DFT results

Stillinger-Weber (force field) gives Cd4SeS3 (P-43m, cubic) an atomic volume of 26 Å³ per atom.
SevenNet-l3i5 (machine-learned potential) predicts that ilmenite cadmium titanate has an atomic volume of 12 Å³ per atom. Experimentally, CdTiO3 (R-3) has a volume of 11.85 Å³/atom (diffraction).
PBE gives Nb2SiC (P4/mmm, tetragonal) an atomic volume of 14 Å³ per atom.
PBEsol gives CsCl-type nickel monoaluminide an atomic volume of 12 Å³ per atom. In experiments on NiAl (Pm-3m), the volume is 11.96 Å³/atom (diffraction).
PBE gives In5AlN6 (P31m, trigonal) an atomic volume of 15 Å³ per atom.
PBE predicts that TiCu (P-6m2) has an atomic volume of 15 Å³ per atom. Measurements on TiCu (P4/mmm) find a volume of 14.08 Å³/atom (diffraction).
r2SCAN+D3(BJ) predicts that VMo3Te8 (Pm) has an atomic volume of 25 Å³ per atom.
MACE-MPA-0+D3(BJ) (machine-learned potential) predicts that ferroelectric LiNbO3 (R3c) has an atomic volume of 11 Å³ per atom. When it is measured, the volume is 10.62 Å³/atom (diffraction).
rev-vdW-DF2 predicts that NiFe2Se3 (P2_1/m, monoclinic) (remark: doubtful) has an atomic volume of 18 Å³ per atom.
PBE predicts that Be4Se3S (P-43m) has an atomic volume of 17 Å³ per atom.
PET-OMAD-S (machine-learned potential) predicts that Nb5Ti2 (C2/m, monoclinic) has an atomic volume of 17 Å³ per atom.
PET-OMat-S (machine-learned potential) predicts that SrPtAs (P63/mmc) has an atomic volume of 24 Å³ per atom.
PBE+D3(BJ) gives magnesium indium selenide (R-3m, rhombohedral) an atomic volume of 27 Å³ per atom.
WC predicts that Mg6AuPt (P-6m2, hexagonal) has an atomic volume of 18 Å³ per atom.
r2SCAN gives Bi3Cs4Cl3 (Cm, monoclinic) an atomic volume of 50 Å³ per atom.
PBE gives WGeSi (I4mm, tetragonal) an atomic volume of 15 Å³ per atom.
PBEsol gives AlCuLi2As2 (R3m, rhombohedral) an atomic volume of 17 Å³ per atom.
MACE-MPA-0 (machine-learned potential) gives AlGa2As3 (Cc, monoclinic) an atomic volume of 24 Å³ per atom.
PBEsol predicts that MnCoNi (P3m1) has an atomic volume of 10 Å³ per atom.
PBE predicts that AuCoC2Se2 (Pc, monoclinic) has an atomic volume of 14 Å³ per atom.
r2SCAN gives C11b AlCr2 an atomic volume of 12 Å³ per atom.
Stillinger-Weber (force field) gives Zn3Cd2S3Se2 (Cm) an atomic volume of 23 Å³ per atom.
PET-OMat-S (machine-learned potential) gives BiInCa4 (P4mm, tetragonal) an atomic volume of 34 Å³ per atom.
PET-OMat-S (machine-learned potential) predicts that Co2SbAsS2 (P2_1, monoclinic) has an atomic volume of 16 Å³ per atom.